Relaxed structures from a DFT study of GaSb (F-43m) with Se on 1.56% of the Sb sites (2.7×10²⁰ cm⁻³); periodic array of neutral dopants, at the undoped r2SCAN+rVV10 lattice

They can include metastable forms, forms that only their symmetry keeps from distorting, and reference structures, such as a clean host or a free molecule. Many lattices were held, and may come from another functional.

A doped cell (64 Ga, 63 Sb and 1 Se atoms), relaxed in r2SCAN on the undoped crystal's lattice:
128
Lattice="0 12.2093 12.2093 12.2093 0 12.2093 12.2093 12.2093 0" pbc="T T T"
Sb 1.544 1.513 1.513
Sb 4.581 4.582 1.529
Sb 7.627 7.628 1.529
Sb 10.697 10.666 1.513
Ga 6.105 3.053 3.053
Ga 9.157 6.104 3.053
Ga 12.208 9.156 3.064
Ga 15.262 12.21 3.064
Sb 4.581 1.529 4.582
Sb 1.524 4.578 4.578
Sb 7.631 4.578 4.578
Sb 4.581 7.628 4.575
Sb 10.68 7.628 4.582
Sb 7.631 10.686 4.578
Sb 13.735 10.683 4.584
Sb 10.685 13.734 4.579
Ga 9.157 3.053 6.104
Ga 6.105 6.104 6.104
Ga 12.212 6.106 6.106
Ga 9.158 9.16 6.106
Ga 15.262 9.156 6.108
Ga 12.208 12.21 6.108
Ga 18.313 12.207 6.106
Ga 9.157 15.262 6.104
Ga 15.259 15.261 6.106
Sb 7.627 1.529 7.628
Sb 4.581 4.575 7.628
Sb 10.68 4.582 7.628
Sb 1.544 7.644 7.644
Sb 7.634 7.628 7.628
Sb 13.735 7.632 7.632
Sb 4.565 10.666 7.644
Sb 10.684 10.683 7.632
Sb 16.787 10.684 7.632
Sb 7.632 13.734 7.632
Sb 13.736 13.734 7.632
Sb 10.685 16.787 7.632
Ga 12.208 3.064 9.156
Ga 9.158 6.106 9.16
Ga 15.262 6.108 9.156
Ga 0.018 9.175 9.175
Ga 6.116 9.156 9.156
Ga 12.21 9.158 9.158
Ga 18.311 9.156 9.156
Ga 3.035 12.192 9.175
Ga 9.16 12.21 9.156
Ga 15.261 12.209 9.158
Ga 21.354 12.21 9.156
Ga 12.208 15.258 9.156
Ga 18.313 15.261 9.16
Ga 15.262 18.302 9.156
Sb 10.697 1.513 10.666
Sb 7.631 4.578 10.686
Sb 13.735 4.584 10.683
Sb 4.565 7.644 10.666
Sb 10.684 7.632 10.683
Sb 16.787 7.632 10.684
Se 1.526 10.683 10.683
Sb 7.637 10.683 10.683
Sb 13.735 10.683 10.683
Sb 19.834 10.683 10.683
Sb 4.565 13.722 10.701
Sb 10.684 13.734 10.684
Sb 16.787 13.734 10.683
Sb 7.631 16.788 10.681
Sb 13.735 16.782 10.683
Sb 10.697 19.854 10.701
Ga 15.262 3.064 12.21
Ga 12.208 6.108 12.21
Ga 18.313 6.106 12.207
Ga 3.035 9.175 12.192
Ga 9.16 9.156 12.21
Ga 15.261 9.158 12.209
Ga 21.354 9.156 12.21
Ga 0.018 12.192 12.192
Ga 6.116 12.21 12.21
Ga 12.21 12.209 12.209
Ga 18.311 12.21 12.21
Ga 9.158 15.261 12.207
Ga 15.262 15.258 12.21
Ga 21.374 15.254 12.214
Ga 12.208 18.302 12.21
Ga 18.306 18.322 12.214
Sb 10.685 4.579 13.734
Sb 7.632 7.632 13.734
Sb 13.736 7.632 13.734
Sb 4.565 10.701 13.722
Sb 10.684 10.684 13.734
Sb 16.787 10.683 13.734
Sb 7.634 13.738 13.738
Sb 13.735 13.734 13.734
Sb 19.839 13.734 13.734
Sb 10.68 16.784 13.738
Sb 16.786 16.787 13.734
Sb 13.718 19.854 13.722
Ga 9.157 6.104 15.262
Ga 15.259 6.106 15.261
Ga 12.208 9.156 15.258
Ga 18.313 9.16 15.261
Ga 9.158 12.207 15.261
Ga 15.262 12.21 15.258
Ga 21.374 12.214 15.254
Ga 12.212 15.261 15.261
Ga 18.314 15.262 15.262
Ga 24.414 15.254 15.254
Ga 15.266 18.322 15.254
Ga 18.306 21.362 15.254
Sb 10.685 7.632 16.787
Sb 7.631 10.681 16.788
Sb 13.735 10.683 16.782
Sb 10.68 13.738 16.784
Sb 16.786 13.734 16.787
Sb 13.738 16.788 16.788
Sb 19.84 16.788 16.788
Sb 16.786 19.842 16.789
Ga 15.262 9.156 18.302
Ga 12.208 12.21 18.302
Ga 18.306 12.214 18.322
Ga 15.266 15.254 18.322
Ga 18.314 18.314 18.314
Ga 24.414 18.322 18.322
Ga 21.374 21.362 18.322
Sb 16.786 16.789 19.842
Sb 19.839 19.842 19.842
Sb 10.697 10.701 19.854
Sb 13.718 13.722 19.854
Ga 18.306 15.254 21.362
Ga 21.374 18.322 21.362
